Computed values

monoclinic Na<sub>6</sub>ZnSn<sub>2</sub> [C2/m] by DFT (PBE) -> V/N 28.6 Å^3/atom; vs expt.: volume = 28.26 Å³/atom (293 K, diffraction)
1T-tin(IV) selenide [P-3m1] by PBE+D3(BJ) -> V/N 25.5 Å^3/atom; vs expt.: volume = 25.74 Å³/atom (diffraction)
hexagonal KCaCO<sub>3</sub>F [P-6m2] by revPBE+D3(BJ) -> V/N 14.7 Å^3/atom; vs expt.: volume = 14.34 Å³/atom (295 K, diffraction)
GaAlP2 [R3m] by GFN1-xTB (tight binding) -> V/N 21.9 Å^3/atom
monoclinic Sn<sub>2</sub>GeAs<sub>4</sub> [P2<sub>1</sub>/m] by PET-OMAD-S (machine-learned potential) -> V/N 29.1 Å^3/atom
AlB2N3 [P-6m2], at 6 GPa by SevenNet-0+D3(BJ) (machine-learned potential) (remark: doubtful: it relaxed to a cell whose proportions differ from the given one's by over 8%) -> V/N 8.8 Å^3/atom
hexagonal WMoS<sub>4</sub> [P-6m2] by DFT-LDA -> V/N 17.0 Å^3/atom
trigonal CdZn<sub>5</sub>O<sub>6</sub> [P3m1], +0.5% equibiaxial strain in (0001) by DFT (PBE) -> V/N 13.2 Å^3/atom
tetragonal RhPtAl<sub>2</sub> [P4/mmm] by SevenNet-l3i5 (machine-learned potential) -> V/N 14.2 Å^3/atom
cubic AgCu<sub>2</sub>In [F-43m], at a pressure of 2 GPa by DFT (PBE) -> V/N 15.8 Å^3/atom
cubic GdBi (gadolinium bismuthide) [Fm-3m], +1.6% equibiaxial strain in (111) by DFT (PBEsol) -> V/N 31.6 Å^3/atom
rhombohedral Al<sub>4</sub>P<sub>3</sub>As [R3m], ε_[1-100] = -3%, uniaxial by DFT (PBE) -> V/N 21.2 Å^3/atom